Calculated properties

Task: estimate the r2SCAN meta-GGA result for ZrSeTe (R3m).
Answer: computed lowest direct bandgap 0.834 eV

In the lab, unstrained AlN (2H, P63mc) shows a band gap of 6.2 eV (300 K).
Q: What does B3LYP give for wurtzite AlN (P63mc) (+1% biaxial strain in the (10-10) plane, other dimensions held)?
A: The computed lowest direct bandgap is 5.841 eV.

Q: What does PBEsol+D3 give for H2TeO3 (P1) (at 5 GPa)?
A: The computed lowest direct bandgap is 3.378 eV.

Task: estimate the DFT-LDA result for a two-dimensional structure of BiPS3.
Answer: computed lowest direct bandgap 0.698 eV

Task: estimate the HSE06 hybrid DFT result for a two-dimensional structure of Li3InGa2S6.
Answer: computed lowest direct bandgap 3.567 eV

Task: estimate the GW (G0W0 from PBE) result for InHF2 (P4/mmm).
Answer: computed lowest direct bandgap 4.847 eV

Task: estimate the r2SCAN+rVV10+SOC result for macedonite (PbTiO3).
Answer: computed lowest direct bandgap 2.662 eV

Task: estimate the PW91 result for RbH8InN4 (P4/n).
Answer: computed lowest direct bandgap 2.726 eV

Q: What does PBE0@PBE give for Cs6ZnSnTe6 (Cm)?
A: The computed lowest direct bandgap is 2.647 eV.

Task: estimate the HSE06 hybrid DFT result for Ba3Zr2TiO9 (P4/mmm) (+1% uniaxial strain along [110]).
Answer: computed lowest direct bandgap 3.409 eV

Q: What does PBEsol+D3(BJ) give for MgSnAl4O8 (F-43m)?
A: The computed lowest direct bandgap is 2.112 eV.

Task: estimate the PBE0@PBE result for LiNaClBr (R3m).
Answer: computed lowest direct bandgap 6.383 eV

Q: What does HSE06@PBE give for Hf3GeO8 (Pmm2) (at 3 GPa)?
A: The computed lowest direct bandgap is 3.736 eV.

Q: What does r2SCAN meta-GGA give for Ca2BiTaO6 (I4/m) (at 8 GPa)?
A: The computed lowest direct bandgap is 2.580 eV.

Task: estimate the DFT (PBE) result for Li2Co3NbO8 (R-3m) (-1% uniaxial strain along [1-100]).
Answer: computed lowest direct bandgap 0.829 eV

Task: estimate the PBE+D3(BJ) result for MgZn3S3Se (R3m) (+1.5% uniaxial strain along [1-100], other dimensions held).
Answer: computed lowest direct bandgap 1.591 eV

Q: What does DFT (PBE) give for Al2SbP (P-4m2) (on the lattice of Al2SbAs)?
A: The computed lowest direct bandgap is 0.585 eV.

Task: estimate the HSEsol result for Cd2Zn3Se4Te (Imm2) (-1.5% biaxial strain in the (001) plane).
Answer: computed lowest direct bandgap 1.236 eV

Measurements on BN (hexagonal (h-BN), P63/mmc) find a smallest direct gap of 6.45 eV (film, doped, 300 K, photocurrent excitation spectroscopy).
Q: What does rev-vdW-DF2 give for hexagonal BN (-3% biaxial strain in the (0001) plane)?
A: The computed lowest direct bandgap is 3.767 eV.

Measurements on BaTiO3 (tetragonal, P4mm) find a smallest direct gap of 3.13 eV (single crystal, 298 K, from k^2 extrapolation, optical absorption edge).
Task: estimate the DFT (PBE) result for orthorhombic perovskite BaTiO3.
Answer: computed lowest direct bandgap 2.975 eV

As measured, GaTe0.5Se0.5 (alloy, monoclinic, C2/m) has a band gap of 1.8 eV (nanostructure, photoluminescence).
Q: What does PBE+D3(BJ) give for Ga2TeSe (P-3m1) (+2% biaxial strain in the (0001) plane, other dimensions held)?
A: The computed lowest direct bandgap is 0.161 eV.

Task: estimate the PBE0@PBE result for a sheet of CdBrI (+1.6% biaxial strain in its plane).
Answer: computed lowest direct bandgap 4.340 eV

Task: estimate the r2SCAN meta-GGA result for Sb2Si2O7 (Fd-3m).
Answer: computed lowest direct bandgap 2.868 eV

Q: What does DFT (PBE) give for InAl2P3 (P3m1) (+2% uniaxial strain along [1-100])?
A: The computed lowest direct bandgap is 1.627 eV.

Measurements on unstrained FeF2 (P42/mnm) find an ordered moment of 4 μB (for Fe, 23 K).
Q: What does HSE06 hybrid DFT give for rutile FeF2 (P42/mnm) (+1.12% shear strain between [110] and [001])?
A: The computed lowest direct bandgap is 3.772 eV and the max. atomic spin moment ms is 3.451 μ_B.

Task: estimate the DFT (PBE) result for CaZn2CdO4 (Pm).
Answer: computed lowest direct bandgap 1.048 eV

Q: What does HSE06@PBE give for SnGe5N8 (R-3m)?
A: The computed lowest direct bandgap is 2.165 eV.

Q: What does HSE06@PBE give for GeSi3O8 (P2/m) (-1% biaxial strain in the (001) plane)?
A: The computed lowest direct bandgap is 5.718 eV.

Q: What does AM05 give for ScAlN2 (R-3m)?
A: The computed lowest direct bandgap is 1.435 eV.

Q: What does HSEsol give for Ge5Si7 (P3m1)?
A: The computed lowest direct bandgap is 0.957 eV.

Q: What does AM05+U give for Hf3TiO8 (Cmmm)?
A: The computed lowest direct bandgap is 2.111 eV.

In experiments on Ga0.75Al0.25As (alloy, F-43m), the band gap is 1.81 eV (film, 300 K, direct, reflectivity).
Q: What does DFT (PBEsol) give for Ga3AlAs4 (R3m)?
A: The computed lowest direct bandgap is 0.637 eV.